Computed values

iridium ditelluride (IrTe<sub>2</sub>) (C2/m)
functional: DFT (PBEsol)
lattice constant a: 19.96 Å
lattice constant b: 4.021 Å
lattice constant c: 5.290 Å
density: 10.50 g/cm³
mean distance to the nearest neighbour: 2.625 Å
β of the conventional cell: 90.72 °
observed: a = 19.945, b = 3.996, c = 5.313 Å (powder XRD, on the paper's own axes); IrTe2 (P-3m1): density = 10.3 g/cm³ (X-ray density)

GaAlNAs (P3m1), biaxially strained by -1% in the ordered crystal's own (0001) plane
functional: DFT (PBEsol)
lattice constant a: 3.525 Å
lattice constant c: 6.010 Å

TiTa<sub>4</sub>VC<sub>4</sub> (C2/m)
functional: DFT (PBEsol)
lattice constant a: 14.60 Å
lattice constant b: 3.086 Å
lattice constant c: 5.345 Å
β of the conventional cell: 97.00 °

HfZrTiN<sub>3</sub> (Imm2)
functional: DFT (PBE)
lattice constant a: 3.169 Å
lattice constant b: 4.487 Å
lattice constant c: 9.497 Å
density: 8.845 g/cm³
mean distance to the nearest neighbour: 2.212 Å
shortest distance between two atoms: 2.203 Å